Computed values

r2SCAN+rVV10 predicts that the point defect Ru_{Si} in cubic SiN2 (Pa-3, #205) (1 in every 16 substituted) has a net spin moment of the cell of 2 μB and a largest spin moment on one atom of 1.478 μB. DFT-PBEsol gives orthorhombic thorium thallium gold sulfide (ThTlAuS3) (Cmcm, #63) an onset of strong absorption (10 per μm) of 2.264 eV, a reflectance at 589 nm of 34.87 %, a refractive index at 589 nm of 3.873, an extinction coefficient at 589 nm of 0.199, a refractive index at 193 nm of 1.995 and an extinction coefficient at 193 nm of 1.801. TM predicts that the point defect P_{Ru} in K2NiF4-type RuSr2O4 (1 in every 5 substituted) (remark: doubtful: the average over energy may be far from the value at the Fermi level itself, and can even change the other way) has a density of states within about 0.4 eV of the Fermi level of 0.383 states/eV per atom. HSE03 gives the (100) tetragonal intermetallic TaMnPt2 surface (I4/mmm, #139) (film thickness 5.8 Å) a density of states within about 0.2 eV of the Fermi level of 0.552 states/eV per atom, a spin polarisation near the Fermi level of 5.22 % and a largest spin moment on one atom of 4.531 μB. DFT-r2SCAN predicts that the point defect Ga_{La}^{0} (14-fold site) in tetragonal intermetallic La5Ga2Sn (I4/mcm, #140) (32-atom cell, μi = μi(pure element)) has a formation energy of 0.59 eV. r2SCAN+rVV10 predicts that the (001) surface of BaNiGa2 (Cmcm) (14.1 Å film) has a work function of 3.18 eV. DFT (LDA) gives the (11-20) rhombohedral ScNa2O6I surface (R-3, #148) (film thickness 5.5 Å) an ionization energy of 5.80 eV. DFT-PBEsol predicts that orthorhombic cesium silver niobium sulfide (Cs2AgNbS4) (Fddd, #70) has a volume of 31.4 Å³/atom. In experiments on it, the volume is 32.21 Å³/atom (diffraction).